Simulation summary

In4N3P (P3m1, #156) was studied in LDA, where its formation energy equals -0.09 eV per atom.
TiTe4 (P4/mcc, #124) was studied in HSE06 (remark: doubtful: it includes the strain energy of another functional's geometry), where its formation energy equals -0.48 eV per atom.
Within WC, LiNa2Sb (P63/mmc, #194) (remark: doubtful: it includes the strain energy of another functional's geometry) is found to have a formation energy of -0.51 eV per atom.
Within MACE-MPA-0 (machine-learned potential), GaBiO2S (P4mm, #99) is found to have a formation energy of -1.34 eV per atom.
lithium magnesium borate (LiMgBO3) (P-1, #2) was studied in PBEsol, where its formation energy equals -2.56 eV per atom.
Within HSE06, Cd2B (P-3m1, #164) is found to have a formation energy of 0.27 eV per atom.
Y2OH4 (R-3m) was studied in PBEsol, where its formation energy equals -1.33 eV per atom.
Ga3ZnY (I4mm, #107) was studied in AM05, where its formation energy equals -0.43 eV per atom.
MgBaO2 (P3121, #152) was studied in r2SCAN, where its formation energy equals -2.81 eV per atom.
Within MACE-MPA-0 (machine-learned potential), PdSn2 (Pnnm) is found to have a formation energy of -0.35 eV per atom. In the lab, PdSn2 (I41/acd) shows a formation enthalpy of -150 kJ/mol (at 300 K, by direct drop calorimetry).
Within PBEsol, Zn4CsP2As (P4/mmm, #123) is found to have a formation energy of -0.29 eV per atom.
Within vdW-DF3-opt1, Sr2AgSi (Amm2) (remark: doubtful: it includes the strain energy of another functional's geometry) is found to have a formation energy of -0.35 eV per atom.
Within vdW-DF-C09, TiPtO4 (I41md) (remark: doubtful: it includes the strain energy of another functional's geometry) is found to have a formation energy of -2.11 eV per atom.
Within LDA, ZrBi2CaO6 (R3, #146) (remark: doubtful: it includes the strain energy of another functional's geometry) is found to have a formation energy of -2.60 eV per atom.
Within r2SCAN, Al2B6N5P3 (P3m1, #156) is found to have a formation energy of -0.58 eV per atom.
Within PBEsol, Rh2Pd (I4/mmm, #139) is found to have a formation energy of 0.06 eV per atom.
Ca4N4SeS (C2, #5) was studied in LDA, where its formation energy equals -1.37 eV per atom.
KRbCu2ZrTe4 (P2) was studied in PBEsol, where its formation energy equals -0.71 eV per atom.
CsRbNiO2 (Cmcm) was studied in r2SCAN, where its formation energy equals -1.30 eV per atom.
Within PBEsol, ScZnCuSe3 (Cm, #8) is found to have a formation energy of -0.83 eV per atom.
Within SevenNet-0 (machine-learned potential), PbGeSnSSe2 (Amm2) is found to have a formation energy of -0.38 eV per atom.
Within r²SCAN+D3(BJ), Ta2CTe2 (R-3m, #166) is found to have a formation energy of -0.56 eV per atom.
Within optB86b-vdW, Sn3HfS8 (R-3m, #166) (remark: doubtful: it includes the strain energy of another functional's geometry) is found to have a formation energy of -0.81 eV per atom.
Within SG4, ZnHgSnGeP4 (I-4) is found to have a formation energy of -0.07 eV per atom.